[r2SCAN+rVV10] La2Cu [I4/mcm]: formation energy = -0.04 eV per atom
[r2SCAN] Ba2Ga2NbO10Ta [P-1, triclinic]: density ρ = 6.163 g cm⁻³, avg. NN distance rNN = 1.979 Å, lattice parameter a = 5.831 Å, b lattice parameter = 5.936 Å, c-axis length = 7.540 Å, average distance from Ta to its 6 nearest neighbors = 1.988 Å
[PBEsol] Cd2HgS2Se [I-4m2, tetragonal]: calculated energy gap = 0.27 eV
[MACE-MPA-0 (machine-learned potential)] paramontroseite VO2 [Pnma], -1% biaxial strain in the (001) plane: lowest ω_opt(Γ) (< 0 if imaginary) = 51.19 cm^-1
[PBEsol] hexagonal lithium iodate, +1.6% biaxial strain in the (0001) plane, other dimensions held: lowest ω_opt(Γ) (< 0 if imaginary) = 98.27 cm^-1
[HSE06] chalcopyrite magnesium germanium diphosphide, -2% biaxial strain in the (100) plane (remark: without LO-TO splitting): highest phonon wavenumber at q = 0 (without LO–TO splitting) = 402 cm^-1
[r2SCAN] GeSc2Te [R-3m, rhombohedral]: ρλ product along [001] = 64.83 10⁻¹⁶ Ω m², relative energy E_rel (reference: P63/mmc structure) = 19.88 meV atom⁻¹
[r2SCAN] Ir2Nb3Ta3 [Pmm2, orthorhombic]: cell volume per atom = 17.0 A^3/atom
[vdW-DF-cx+U] ZrMo2O8 (zirconium(IV) molybdate) [P-3m1, trigonal]: cell volume per atom = 16.3 A^3/atom [experiment: ZrMo2O8 (C2/c): volume 13.00 Å³/atom (diffraction)]
[r2SCAN] Ba2SrV2O8 [R-3m]: electron band mass = 2.03 m0
[SevenNet-l3i5 (machine-learned potential)] MgZnSeTe [R3m], -0.8% biaxial strain in the (0001) plane: energy difference ΔE with respect to the unstrained lattice = 1.067 meV atom⁻¹, avg. in-plane stress (+ = tension) = -0.755 GPa
[r2SCAN] AlSb (aluminium antimonide) [P42/mnm, tetragonal]: calculated energy gap = 1.10 eV [experiment: AlSb (sphalerite, F-43m): band gap 1.6 eV (298 K)]
[GW (G₀W₀@r2SCAN)] Cd2O6PY [R-3, rhombohedral]: calculated energy gap = 3.67 eV
[PBEsol] YTaO4 (yttrium orthotantalate) [Cmc21, orthorhombic]: ΘD (elastic) = 444.6 K
[PBEsol] BaPt4Zn [F-43m, cubic] (remark: without LO-TO splitting): highest phonon wavenumber at q = 0 (without LO–TO splitting) = 216 cm^-1
[PET-MAD-S 1.6 (machine-learned potential)] InAlPAs [Pmm2] (remark: without LO-TO splitting): highest phonon wavenumber at q = 0 (without LO–TO splitting) = 417 cm^-1
[PET-OMat-S (machine-learned potential)] Pt2Si (diplatinum silicide) [P-62m, hexagonal]: cell volume per atom = 14.9 A^3/atom [experiment: Pt2Si (I4/mmm): volume 15.49 Å³/atom (diffraction)]
[SOGGA] HfNZr [Pmn21, orthorhombic]: density of states N(E) averaged over approximately EF ± 0.2 eV = 0.458 states/eV per atom
[GFN1-xTB (tight binding)] Al2As4BGa [Amm2, orthorhombic] (remark: without LO-TO splitting): highest phonon wavenumber at q = 0 (without LO–TO splitting) = 479 cm^-1
[PET-OMat-S (machine-learned potential)] KScSeTe [P1, triclinic]: polycrystalline shear wave velocity = 2.253 km s⁻¹, ΘD (elastic) = 239.8 K
[r2SCAN+rVV10] BiSb3Se4Te2 [Cm, monoclinic]: cell volume per atom = 29.5 A^3/atom
[PET-OMat-S (machine-learned potential)] N6NbTi2Zr3 [P-3m1, trigonal]: B0 = 253 GPa
[PBEsol] AlAs2Ga2P [Cm, monoclinic]: B0 = 75 GPa
[PBEsol] Al2Au2SSe3 [C2, monoclinic]: formation energy = -0.50 eV per atom